{"compound": "CuGeF6", "space_group": "P-1", "system": "-1.5% biaxial strain in the (001) plane", "method": "r2SCAN+rVV10", "magnetization M [μB per atom]": 0.12}
{"compound": "CuGaSeTe", "space_group": "Cc", "method": "DFT-r2SCAN", "calculated smallest direct gap [eV]": 0.619, "expt.": "CuGaSeTe (I-42d): band gap = 1.5 eV (film, optical transmittance and reflectance)"}
{"compound": "TiHfNiAu", "space_group": "P4mm", "method": "DFT-r2SCAN", "phonon-limited in-plane resistivity ρab at 300 K [μΩ cm]": 18.04, "phonon resistivity ρph parallel to c at T = 300 K [μΩ cm]": 28.83, "e-ph coupling constant": 0.285, "electronic mean free path ℓ at 300 K [nm]": 6.696}
{"compound": "GaAl2B2N5", "space_group": "Cm", "method": "DFT (LDA)", "remark": "doubtful", "me* [m0]": 0.42}
{"compound": "Ga2AlN3", "space_group": "P63mc", "method": "DFT-r2SCAN", "mean atomic volume [A^3/atom]": 11.1}
{"compound": "MnCo5P", "space_group": "P4/mmm", "method": "DFT-PBEsol", "magnetization M [μB per atom]": 0.29}
{"compound": "ScAlGe", "space_group": "P-62m", "method": "DFT-r2SCAN", "phonon-limited in-plane resistivity ρab at 300 K [μΩ cm]": 124.6, "phonon resistivity ρph parallel to c at T = 300 K [μΩ cm]": 69.03, "e-ph coupling constant": 0.649, "electronic mean free path ℓ at 300 K [nm]": 3.616}
{"compound": "SbPSSe2", "space_group": "Cm", "method": "HSE06+D3(BJ)", "mean atomic volume [A^3/atom]": 22.9}
{"compound": "Li2MgHgF6", "space_group": "R3", "method": "GLLB-SC", "calculated smallest direct gap [eV]": 5.896}
{"compound": "YAgSeS", "space_group": "P3m1", "system": "ε_biax = -1% in the (0001) plane", "method": "r2SCANh", "calculated band gap Eg [eV]": 2.64}
{"compound": "CsNa2As", "space_group": "Fm-3m", "method": "DFT-PBEsol", "remark": "doubtful", "one-third of the trace of the high-frequency dielectric tensor": 9.846, "polarization-averaged long-wavelength refractive index": 3.138}
{"compound": "Ga3BP4", "space_group": "R3m", "system": "uniaxial strain ∥ [0001]: -1%", "method": "GW (G0W0 from HSE06)", "calculated band gap Eg [eV]": 1.80}